Simulation summary

At the rVV10 level, hexagonal S1 Sn1 [P6<sub>3</sub>/mmc, No. 194] shows a density of states within about 0.2 eV of the Fermi energy of 0.115 states/eV per atom, a Voigt–Reuss–Hill shear modulus of 22.13 GPa, a Young's modulus (Voigt–Reuss–Hill average) of 58.14 GPa and a relative energy E<sub>rel</sub> (reference: Pnma structure) of 110.4 meV/atom. Experiment gives S1 Sn1 (Pnma) a shear modulus of 23.1 GPa (at room temperature, from the speeds of sound, on a sintered polycrystal) and a Young's modulus of 39.6 GPa (ultrasonic pulse echo). According to DFT-r2SCAN, Cu3V2O8 [P-1] has a max. atomic spin moment m<sub>s</sub> of 0.610 Bohr magnetons. At the PBE+D3 level, trigonal Al3 As2 Sb1 [P3m1, No. 156] shows a hole conductivity effective mass (directional harmonic mean) of 0.274 mₑ. At the DFT-PBEsol level, trigonal Hf1 N3 Zr2 [P-3m1, No. 164] (uniaxial strain ∥ [11-20]: +1.2%) shows an average volume per atom of 11.7 Å³/atom. At the PET-MAD-S 1.6 (machine-learned potential) level, cubic Ag2 F6 In1 Sc1 [Fm-3m, No. 225] shows a lowest Γ-point phonon frequency excluding acoustic modes (imaginary reported as negative) of -112.1 cm⁻¹. According to DFT-PBE, A15 Mo3Pt [Pm-3n] has a ΔH<sub>f</sub> of -0.11 eV atom⁻¹. At the vdW-DF-cx level, WReO6 [P4/mmm] (at 7.5 GPa) shows a calculated energy gap of 0.00 eV. According to r²SCAN+D3(BJ), AlB7P8 [Pmm2] has a ΔH<sub>f</sub> of 0.09 eV atom⁻¹. According to HSE06@PBE, monoclinic ordered Sn<sub>0.25</sub>Ge<sub>0.75</sub>Se [Pm, No. 6] (+0.75% (001) biaxial strain) has a calculated energy gap of 1.15 eV. At the DFT-PBEsol level, zinc-blende AlP [F-43m] (+1.5% shear strain between [110] and [001]) shows a calculated smallest direct gap of 3.049 eV. Experiment gives unstrained AlP (F-43m) a smallest direct gap of 3.62 eV (experimental value from Madelung's handbook). According to MACE-MPA-0+D3(BJ) (machine-learned potential), tetragonal C1 O2 Sn2 [I-4m2, No. 119] (remark: doubtful: the cell is unstable against strain in DFT) has a Voigt–Reuss–Hill shear modulus of 24.23 GPa, a Young's modulus (Voigt–Reuss–Hill average) of 66.37 GPa, an elastic modulus C<sub>11</sub> of 216.8 GPa, an elastic modulus C<sub>12</sub> of 74.67 GPa, an elastic modulus C<sub>13</sub> of 62.03 GPa and an elastic modulus C<sub>33</sub> of 70.58 GPa. At the DFT-PBEsol level, cubic Cu1 Ni1 Rh1 Ru1 [F-43m, No. 216] shows a mean Fermi speed of 1.824 10⁵ m/s.